DFT results

1. 1T-vanadium ditelluride: rev-vdW-DF2 mean atomic volume 24.7 Å³/atom [measured: VTe2 (C2/m): volume 24.47 Å³/atom (diffraction)]
2. VWO4 (No. 26): r²SCAN+rVV10 magnetic moment 0.34 μB/atom
3. BeMnO2 (No. 122): DFT (PBEsol) (remark: not the ground state) magnetic moment 1.25 μB/atom
4. Ag2GeSiTe4 (No. 42), -2% uniaxial strain parallel to [001]: PET-OMat-S (machine-learned potential) strain energy 0.738 meV/atom, uniaxial stress σ (positive in tension) -0.366 GPa
5. molybdenum disilicide (MoSi2) (No. 62): hybrid DFT (HSE06) (remark: doubtful: it includes the strain energy of another functional's geometry) ΔH_f -0.53 eV/atom [measured: MoSi2 (I4/mmm): formation enthalpy -131.9 kJ/mol (298 K)]
6. Ba2ZnCd (Imm2): r²SCAN+SOC (remark: doubtful: it includes the strain energy of another functional's geometry) ΔH_f -0.20 eV/atom
7. strontium aluminum niobate (Sr2AlNbO6) (No. 225), +3% (001) biaxial strain: LAK average electron effective mass 1.03 m_0
8. C2H5N3O3 (No. 9), under 3 GPa pressure: PET-OMAD-S+D3(BJ) (machine-learned potential) mean atomic volume 7.1 Å³/atom [measured: C2H5N3O3 (Cc) at ambient pressure: volume 8.42 Å³/atom (77 K, diffraction)]